[DFT-r2SCAN] triclinic Hf7MoO56P16 [P1, triclinic] (remark: the magnetic order is undecided): highest magnetic moment on any atom = 1.09 μ_B, μ_0M_s = 0.02 T, lowest energy among non-FM spin configurations, referenced to FM = 0.0 meV per magnetic atom
[DFT-r2SCAN] cubic Bi3O6Y [Pa-3, cubic]: net magnetic moment μ = 0.00 μ_B/atom
[the study of doping limits (r²SCAN+rVV10, against HSE06's band edges)] AgZnInSe3 [Cm]: EC − EF at the n-type doping limit = 0.04 eV, p-type Fermi level limit above Ev = 0.09 eV, min(n-type doping limit below CBM, p-type doping limit above VBM) = 0.04 eV
[DFT-r2SCAN] tetragonal Ga2Zr3 [P4/mbm, tetragonal]: shear modulus of elasticity = 72 GPa, elastic modulus (E) = 179 GPa
[DFT-HSE06] monoclinic Ag2CdS2Se2Si [Pc, monoclinic]: calculated bandgap = 2.09 eV
[DFT-r2SCAN] Fe3C-type Pt3Si, (021)-oriented surface: surface energy per unit area = 1.64 J/m^2
[r²SCAN+rVV10] Mg2CdTeSe2 [Cmc21]: V/N = 28.9 A^3/atom
[DFT-r2SCAN] hexagonal Mn3N [P6_322, hexagonal]: formation energy = -0.33 eV atom⁻¹ [measured: Mn3N (phase not stated): formation enthalpy -31.2 kcal/mol (298 K)]
[DFT-r2SCAN] Zr2TaC2 [C2/c]: elongation ratio of the Wulff shape = 1.06, flatness of the Wulff construction = 1.02, proportion of the equilibrium particle surface occupied by the dominant facet type = 58 %, area-weighted mean surface energy from the Wulff construction = 2.097 J/m^2, formation energy E_f of 5 nm NPs = -0.541 eV atom⁻¹, sphericity (Wulff construction) = 0.85
[DFT-r2SCAN] rhombohedral Cr7Mo [R-3m, rhombohedral], (12-32)-oriented surface, no spin: WF = 4.22 eV
[DFT-r2SCAN] triclinic C16Nb8Ta7Tl [P-1, triclinic]: bulk modulus B0 = 301 GPa
[r²SCANh] CdZn15O16 [Cm]: mass density = 5.85 g/cm3, formation energy with respect to competing phases = 10 meV/atom
[derived from a search for surface states (r²SCAN)] monoclinic CaO9Zr4 [C2/m, monoclinic] (remark: may differ on a face or cut of like energy; a learned potential puts a cut that couldn't be used 0.14 J/m² lower; the crystal distorts in a learned potential): surface-to-bulk band gap ratio (semilocal DFT) = 92 %
[DFT-r2SCAN] orthorhombic MnTcTi4 [Pmmn, orthorhombic]: shear modulus of elasticity = 64 GPa, elastic modulus (E) = 162 GPa
[a hydrogen-like model (on r²SCAN's band mass)] Zn2HfO4 [C2/m], interstitial Al (remark: a hydrogen-like estimate): donor energy level below the bottom of the conduction band = 0.02 eV
[DFT-r2SCAN] orthorhombic O4SnZr [Cmmm, orthorhombic], (100)-oriented surface: r2SCAN E_ads(H2, molecular) = -0.16 eV
[DFT-r2SCAN] cubic C2S [Fd-3m, cubic]: bulk modulus B0 = 150 GPa [measured: Ca2SiO4 (P21/c): bulk modulus 103 GPa (powder)]
[DFT-HSE06] YBCO-247 (Ba4Y2Cu7O15): calculated bandgap = 0.00 eV
[DFT-r2SCAN] hexagonal yttrium indium oxide [P6_3cm, hexagonal] (remark: no self-trapped carrier was found): electron self-trapping energy = 0.00 eV
[PBEsol ΔSCF, scaled to measurement] SrGa2O4 [P21/c]: estimated energy of the first Ce³⁺ 4f–5d absorption band = 3.57 eV
[DFT-r2SCAN] LiNdSn2O6 [Pmc21] (remark: 4f moments left out): negative of the relaxation volume of the lowest-energy Li vacancy = -3.2 Å^3, ΔM_tot of the cell on removal of one Li atom = 1 μ_B
[DFT-r2SCAN] orthorhombic CuEuGa2 [Cmcm, orthorhombic], (010)-oriented surface (remark: on (010), C next to Eu, H to Eu and Ga): activation barrier Ea for CH4(ads) dissociation calculated with the r2SCAN functional = 0.88 eV, dissociative adsorption barrier of gas-phase CH4 (r2SCAN) = 0.692 eV, r2SCAN dissociative adsorption energy of CH4 (adjacent fragments) = 0.10 eV, r2SCAN transition-state energy for CH4 dissociation = 0.69 eV
[DFT-r2SCAN] hexagonal AcIr6Si4 [P-6m2, hexagonal]: V/N = 15.3 A^3/atom
[r²SCAN+rVV10] orthorhombic Cu2S2SeSi [Imm2, orthorhombic]: formation energy = -0.49 eV atom⁻¹
[DFT-r2SCAN] tetragonal Al3Fe4 [I4/mmm, tetragonal]: highest magnetic moment on any atom = 2.63 μ_B, μ_0M_s = 0.00 T, absolute DOS spin polarization at EF = 0.00 %, lowest energy among non-FM spin configurations, referenced to FM = -11 meV per magnetic atom
[DFT-r2SCAN] PrPdAu [C2/m] (remark: 4f moments left out): net magnetic moment μ = 0.00 μ_B/atom
[DFT-r2SCAN] Sr2La2O5 [Cmce], neutral Sr vacancy: net magnetic moment of the vacancy supercell relative to the pristine supercell = 0.00 μ_B
[DFT-r2SCAN] cubic HfZn [Pm-3m, cubic], (110)-oriented surface: surface energy per unit area = 1.97 J/m^2
[r²SCAN+rVV10] orthorhombic Ag2GeS3 [Cmc2_1, orthorhombic]: calculated direct gap Eg^dir = 1.14 eV [measured: smallest direct gap 2.13 eV (powder, UV-vis diffuse reflectance)]
[DFT-r2SCAN] tetragonal NNb54 [P4/mmm, tetragonal], no spin: V/N = 17.8 A^3/atom
[r²SCAN+rVV10] cubic thorium dodecaboride [Fm-3m, cubic], (311)-oriented surface: surface energy per unit area = 3.04 J/m^2
[DFT-r2SCAN] orthorhombic La4O9Zn3 [Pnma, orthorhombic]: elongation ratio of the Wulff shape = 1.053, flatness of the Wulff construction = 1.06, proportion of the equilibrium particle surface occupied by the dominant facet type = 28 %, area-weighted mean surface energy from the Wulff construction = 1.05 J/m^2, formation energy E_f of 5 nm NPs = -2.743 eV atom⁻¹, sphericity (Wulff construction) = 0.94